Benchmark for CsTmSiS4 (P212121)

Volume. Calculations give 26.69 Å³/atom with DFT (r2SCAN), 25.9 Å³/atom with r²SCAN+rVV10 and 26.95 Å³/atom with hybrid DFT (HSE06). Experiment gives 26.38 Å³/atom (diffraction).